First-principles data

MACE-MPA-0 (machine-learned potential) run on VTi2Zr [P4/mmm] finished: mean atomic volume = 17.5 Å^3/atom
HSE run on Sc8AsP3Se4 [R-3m] finished: mean atomic volume = 19.6 Å^3/atom
r2SCAN+D3(BJ) run on α-zirconium(II) iodide finished: mean atomic volume = 32.2 Å^3/atom; vs expt.: volume = 31.61 Å³/atom (diffraction)
GFN1-xTB (tight binding) run on GaAl3AsP2Bi [Cm] finished: mean atomic volume = 25.1 Å^3/atom
r2SCAN-L run on Ga4Mo2Zr [I4/mmm] finished: mean atomic volume = 16.2 Å^3/atom
HSEsol run on Ga2CdZnCu2S6 [P1] finished: mean atomic volume = 19.4 Å^3/atom
r²SCAN run on AuAg2Ca3PSb2 [Amm2] finished: mean atomic volume = 23.2 Å^3/atom
PET-MAD-S 1.6+D3(BJ) (machine-learned potential) run on AgCdHgAlTe4 [I-4] finished: mean atomic volume = 32.4 Å^3/atom
PET-MAD-S 1.6 (machine-learned potential) run on Ba2InO4 [I4/mmm] finished: mean atomic volume = 17.2 Å^3/atom
GAM run on ZnZrHf2P [Cmc2_1] (remark: doubtful: it relaxed to a cell whose proportions differ from the given one's by over 8%) finished: mean atomic volume = 19.4 Å^3/atom
GGA-PBEsol run on PdCd3 [P63/mmc] finished: mean atomic volume = 19.3 Å^3/atom
r²SCAN run on RuHf6S [P-1] finished: mean atomic volume = 20.2 Å^3/atom
r²SCAN run on SnZnSc [Pnma] finished: mean atomic volume = 20.2 Å^3/atom
r²SCAN run on PtNi3La2Si4 [P-4m2] finished: mean atomic volume = 16.5 Å^3/atom
r²SCAN run on NiTa5 [Cmmm] finished: mean atomic volume = 16.8 Å^3/atom
GGA-PBEsol run on Sn3Ga12Sb6Te2S [Fmm2] finished: mean atomic volume = 28.3 Å^3/atom
GGA-PBEsol run on InZnSc [P-62m] finished: mean atomic volume = 19.2 Å^3/atom
GGA-PBEsol run on Ag2SiSe3 [Cmc2_1] finished: mean atomic volume = 23.9 Å^3/atom
PET-MAD-S 1.6+D3(BJ) (machine-learned potential) run on Ti2Si [P6_3/mmc] finished: mean atomic volume = 14.7 Å^3/atom
r2SCAN0 run on MgCdZnHgS4 [I-4] finished: mean atomic volume = 23.0 Å^3/atom
r2SCAN+SOC run on InY3Mg2 [P-3m1] finished: mean atomic volume = 27.0 Å^3/atom
GGA-PBEsol run on Ni3Fe2Mn [P4/nmm] finished: mean atomic volume = 10.7 Å^3/atom
r2SCAN+D3(BJ) run on NbHf4C2N3 [Cm] finished: mean atomic volume = 11.7 Å^3/atom
GGA-PBEsol run on Zn3Au4Hf [Cmmm] finished: mean atomic volume = 16.2 Å^3/atom
r2SCAN+D3(BJ) run on La2SiBr2 [C2/m] finished: mean atomic volume = 33.3 Å^3/atom
mBEEF run on Pt3NiTa4Si4 [P-43m] finished: mean atomic volume = 16.5 Å^3/atom
r²SCAN run on Ag2Ni4Mg5Li7 [Cm] finished: mean atomic volume = 15.1 Å^3/atom
r²SCAN run on PtTiSr2O6 [I4/m] finished: mean atomic volume = 12.1 Å^3/atom
rev-vdW-DF2 run on Sb2Se2S [C2/m] finished: mean atomic volume = 26.1 Å^3/atom
HSE run on K4Au2PBi [Amm2] finished: mean atomic volume = 32.8 Å^3/atom
GGA-PBEsol run on IrNaRb2Br6 [P-3m1] finished: mean atomic volume = 32.8 Å^3/atom
WC run on Y4N2STeSe [Cm] finished: mean atomic volume = 22.3 Å^3/atom